Computed values

According to r2SCAN, HfCoGe (Pnma) has a volume of 15 Å³/atom. According to r2SCAN, FeMn2S4 (Imma) has a volume of 19 Å³/atom. According to r2SCAN, RbBiCr2O8 (Pnna) has a volume of 16 Å³/atom. In the lab, it shows a volume of 15.76 Å³/atom (293 K, diffraction). At the r²SCAN+rVV10 level, ordered Ca3As1.5P0.5 (P21/c) shows a volume of 29 Å³/atom. At the r2SCAN level, CoPdSb4 (P2/m) shows a volume of 22 Å³/atom. According to r²SCAN+rVV10, BiBr6Cs3 (P42/m) has a volume of 38 Å³/atom. At the r2SCAN level, PdPt14Sb (Cmmm) shows a volume of 16 Å³/atom. According to r2SCAN, Ba3CaMg (Pm-3m) has a volume of 52 Å³/atom. At the r2SCAN level, Eu2InNbO6 (P21/c) shows a volume of 13 Å³/atom. At the r2SCAN level, AgLi2Sn (F-43m) shows a volume of 18 Å³/atom. In experiments on AgLi2Sn (F-43m), the volume is 17.58 Å³/atom (diffraction). According to r2SCAN, CmIr3P (I4mm) has a volume of 17 Å³/atom. At the r2SCAN level, CdCe6S14Si2 (P3) shows a volume of 23 Å³/atom. At the r2SCAN level, In5Mg4Sc (P4/mmm) shows a volume of 23 Å³/atom. At the r2SCAN level, BaPtSr2 (Cc) shows a volume of 45 Å³/atom. According to r²SCAN+rVV10, I6RbSr2Tl (R3) has a volume of 48 Å³/atom. At the r2SCAN level, GeMgN2 (Cm) shows a volume of 12 Å³/atom. According to r2SCAN, Cs4KF5 (I4/m) has a volume of 26 Å³/atom. According to r2SCAN, Sc2Co12B7 (P-6) has a volume of 9 Å³/atom. According to r2SCAN, AcK2O6Pu (P21/c) has a volume of 17 Å³/atom. According to r²SCAN+rVV10, BaMnSe4Sn2 (Cmcm) has a volume of 28 Å³/atom. According to r2SCAN, Li2NpS4Ti (P2/m) has a volume of 19 Å³/atom. According to r²SCAN+rVV10, BaMnSe2 (P21/c) has a volume of 31 Å³/atom. At the r2SCAN level, Al2FeMnPt2Ti2 (P-4m2) shows a volume of 14 Å³/atom. At the r²SCAN+rVV10 level, Li2Se4Tl2U (C2/m) shows a volume of 26 Å³/atom.